Computed values

According to PBE, Cu<sub>2</sub>NiAg [No. 216] (external pressure of 10 GPa) has a lattice parameter a of 5.830 angstrom, a crystallographic density D<sub>x</sub> of 9.842 g cm⁻³ and an average nearest-neighbour interatomic distance of 2.525 angstrom. At the PBE level, LaYCr<sub>2</sub>O<sub>6</sub> [No. 146] (ε_[0001] = +2%, uniaxial) shows a magnetization M of 0.00 Bohr magnetons per atom. At the CHGNet 0.3.0 (machine-learned potential) level, a freestanding sheet of WTe<sub>2</sub> (isotropic in-plane strain of +0.8%) shows an energy difference ΔE with respect to the unstrained lattice of 0.827 meV/atom and an average in-plane stress σ<sub>2D</sub> (+ tensile, − compressive) of 0.408 N/m. According to RPBE, a freestanding sheet of Ge<sub>2</sub>PbC<sub>3</sub> (isotropic in-plane strain of +2.4%) has a density of states N(E) averaged over approximately E<sub>F</sub> ± 0.2 eV of 0.152 states/eV per atom. At the PBEsol level, MgZn<sub>2</sub>Te<sub>3</sub> [No. 8] (ε_[100] = +2%, uniaxial) shows a lowest zone-center optical phonon frequency (negative if imaginary) of 37.39 cm⁻¹. According to r2SCAN, Cd<sub>3</sub>STe<sub>2</sub> [No. 139] has a cell volume per atom of 26.0 A^3/atom. According to r2SCAN, Mn3AgZn2 [Cmmm] has a magnetization M of 1.95 Bohr magnetons per atom. At the revPBE level, BaHgTe<sub>2</sub> [No. 166] shows an enthalpy of formation of -0.93 eV per atom. According to AM05, a sheet of InS (-1.2% uniaxial strain along a shortest lattice vector) has an energy difference ΔE with respect to the unstrained lattice of 1.436 meV/atom and an in-plane uniaxial stress (+ tensile, − compressive) of -0.695 N/m. According to SevenNet-l3i5+D3(BJ) (machine-learned potential), Bi<sub>5</sub>SbSe<sub>4</sub>Te<sub>5</sub> [No. 8] ((001) biaxial strain, ε = +2.4%) has an energy difference ΔE with respect to the unstrained lattice of 5.286 meV/atom and an average in-plane stress (σ<sub>xx</sub> + σ<sub>yy</sub>)/2 (tensile > 0) of 1.121 GPa. At the LDA (VWN) level, spinel MgTi<sub>2</sub>O<sub>4</sub> (remark: doubtful) shows a magnetization M of 0.00 Bohr magnetons per atom. According to GW (G₀W₀@PBE), YBi<sub>2</sub>O<sub>4</sub>Cl [No. 123] has a theoretical E<sub>g</sub> of 2.27 eV. In the lab, YBi2O4Cl (P4/mmm) shows a band gap of 2.5 eV (powder, diffuse reflectance).